Ti4AlSiN2 in P-6m2, neutral Al-site vacancy, 32-atom supercell, referenced to the pure elements by r2SCAN+D3(BJ)-ATM => formation energy 3.51 eV
Pd8AuSn2 in Immm by rMS-RPBEl => density of states within about 0.4 eV of the Fermi level 0.483 states/eV per atom
Ba3InSe4Br in Fmmm, Cl substituting for Se, 1 in 16 by DFT-PBEsol => theoretical widest gap near the Fermi level 1.522 eV, theoretical gap between filled and empty levels 0.148 eV
YTaN2O in Pmc2_1 by hybrid DFT (HSE06) => theoretical smallest direct gap 2.723 eV; vs expt.: YTaN2O (alloy, Pnma): band gap = 2.1 eV (diffuse reflectance)
Pd2In in Pnma, (001) face, 8.2 Å thick film by DFT-PBEsol => surface energy 1.44 J/m2
Sc5RuAu4 in P4/mmm, Lu substituting for Sc (site 1 of 3), 20% Lu by PBEsol+SOC => density of states within about 0.4 eV of the Fermi level 0.649 states/eV per atom
LaPdGaAl in R3m by PET-OMAD-S (machine-learned potential) => lowest optical phonon at the zone centre (negative if imaginary) 80.97 cm⁻¹
Au8Ag3Al2 in Cmmm, (010) face, 14.9 Å thick film by r2SCAN+SOC (remark: doubtful) => work function 4.36 eV
TiIn2 in Cmmm, (100) face, 6.3 Å thick film by DFT-PBEsol => density of states within about 0.2 eV of the Fermi level 0.924 states/eV per atom
MgIn3Sn2, (010) film, about 14 Å thick (on the ordered crystal's own axes) by DFT (r2SCAN) (remark: doubtful) => density of states within about 0.2 eV of the Fermi level 0.488 states/eV per atom
ZrTeS4, sheet by r2SCAN+D3(BJ)-ATM => electron affinity 4.79 eV
LuTlS2 in R-3m by DFT (r2SCAN) => volume 25.1 Å³/atom